Simulation summary

1. 4H-SiC (space group P63mc): r2SCAN meta-GGA mean atomic volume 10.3 Å³/atom; vs experimental value: SiC (R3m): volume 10.33 Å³/atom (diffraction)
2. Fe2NiGa (space group F-43m): TPSS mean atomic volume 11.5 Å³/atom; vs experimental value: Fe2NiGa (Fm-3m): volume 12.07 Å³/atom (diffraction)
3. Al3 Co1 Mo1 Rh1 (space group P4/mmm), 1/1 SL: DFT (PBEsol) mean atomic volume 13.1 Å³/atom
4. In2 Ni1 (space group I4/mcm): DFT (PBEsol) heat of formation -0.16 eV/atom
5. Ca2 Mg4 S3 Se3 (space group P2/c), 2/2 SL: DD-RSH-CAM (remark: doubtful: the k-mesh, or the interpolation on it, may be too coarse) calculated VBM–CBM gap 3.93 eV
6. O1 Sr1 (space group P63/mmc): WC C44 40.55 GPa, ν_VRH 0.271, longitudinal sound velocity vl (polycrystalline) 5.600 km s⁻¹, isotropic aggregate VS 3.140 km s⁻¹, Debye temperature from elastic constants 408.8 K; vs experimental value: O1 Sr1 (Fm-3m): transverse speed of sound 3.49 km/s (240 K, Hill average of single-crystal elastic constants); O1 Sr1 (cubic, Fm-3m): Poisson's ratio 0.21 (293 K, polycrystal average from single-crystal data); O1 Sr1 (rock salt, Fm-3m): longitudinal speed of sound 5.817 km/s (single crystal, 298 K, Hill average from single-crystal constants, ultrasonic pulse), Debye temperature 437.8 K (298 K, from elastic constants, Hill average of single-crystal elastic constants, ultrasonic pulse)
7. 3R-AgGaO2: vdW-DF2 (remark: doubtful) directional harmonic mean hole mass ⟨1/mh*⟩⁻¹ 0.720 m₀
8. Cd3 S2 Se1 (space group Cc): r²SCAN+rVV10 median of the optical transition energies 5.834 eV
9. Ge1 Li2 Te3 (space group Imm2): TM (remark: doubtful: it includes the strain energy of another functional's geometry) heat of formation -0.50 eV/atom
10. BaIrS2 (space group Cmcm): HSE06 hybrid DFT calculated VBM–CBM gap 0.00 eV
11. Al2 Co2 Sc1 (space group I4/mmm): HSE06 hybrid DFT calculated VBM–CBM gap 0.00 eV
12. La2Pd4Sb2AsP (space group P21/m), 2 + 2 superlattice: PET-OMat-S (machine-learned potential) mean atomic volume 21.2 Å³/atom
13. ordered PdAl0.5Ga0.5 (space group P4/mmm), 3/3 SL: r2SCAN meta-GGA calculated VBM–CBM gap 0.00 eV
14. LaYCo2Bi4 (space group P4/nmm), 2 + 2 superlattice: DFT (PBEsol) net magnetization 0.21 μB/atom
15. Ca1 Se3 Sn2 (space group P-3m1): HSE06 hybrid DFT directional harmonic mean hole mass ⟨1/mh*⟩⁻¹ 0.181 m₀
16. Ge1 Hf1 O4 (space group I41/amd): MACE-MPA-0 (machine-learned potential) mean atomic volume 11.9 Å³/atom; vs experimental value: Ge1 Hf1 O4 (I41/a): volume 10.34 Å³/atom (diffraction)